crystal  symmetry  system  observed  functional  remark  mean atomic volume [Å3/atom]
Pd5Sr  P6/mmm, no. 191  -  volume = 18.37 Å³/atom (diffraction)  PBEsol  -  18
ordered Cd0.6Mg0.4S0.8Te0.2  R3m, no. 160  -  -  PET-OMat-S+D3(BJ) (machine-learned potential)  -  26
ZrNbN2  P4/mmm  -  -  LDA  -  11
Li2LaBiTe4  P2/m  -  -  HISS+SOC  -  31
LiPr2S3H  Immm  -  -  r2SCAN  -  19
CGeTi2  R3m, no. 160  -  -  r2SCAN+SOC  -  13
ilmenite sodium niobium oxide  -  -  volume = 12.83 Å³/atom (diffraction)  r2SCAN  -  13
GaIrSrZn  R3m, no. 160  -  -  r2SCAN  -  23
L12 NbRu3  -  biaxially strained by -2.4% in the (111) plane  -  optB88-vdW  -  14
AlZn3  C2/m, no. 12  biaxially strained by -2% in the (010) plane  -  SevenNet-0 (machine-learned potential)  -  15
GaIrRuV  F-43m, no. 216  pressurized to 3 GPa  -  r2SCAN  -  13
Mg3ZnO4  Cmmm  -  -  SCAN+rVV10  -  9
NiTa  P4/nmm, no. 129  biaxially strained by -0.75% in the (001) plane  -  LDA  -  14
CCuNO  Cmcm, no. 63  -  -  rVV10  doubtful: two programs disagree under rVV10  14
Sn3Si5  R3m  at 2 GPa  -  rev-vdW-DF2  -  25
ordered Ga0.25Al0.75N  R3m, no. 160  -  -  r2SCAN  -  11
AgCuHgSnSe4  I-4  -  -  BEEF-vdW  -  28
hexagonal niobium disilicide  -  -  volume = 14.60 Å³/atom (diffraction)  MACE-MPA-0 (machine-learned potential)  -  15
bismuth(III) oxide (Bi2O3)  R-3c, no. 167  -  Bi2O3 (P-421c): volume = 16.88 Å³/atom (diffraction)  MACE-MPA-0+D3(BJ) (machine-learned potential)  -  16
ordered Mg0.75Hg0.25S  P-43m, no. 215  -  -  PBEsol  -  23
lithium tantalate (LiTaO3)  Pm-3m, no. 221  -  LiTaO3 (R3c): volume = 10.56 Å³/atom (diffraction)  PBEsol  -  12
AsMg2Pt3  R-3m, no. 166  -  -  rev-vdW-DF2  -  17
CdCN2  R-3m  -  volume = 13.10 Å³/atom (diffraction)  r2SCAN  -  13
BiSbSe2Te  Cm, no. 8  -  -  rVV10  -  31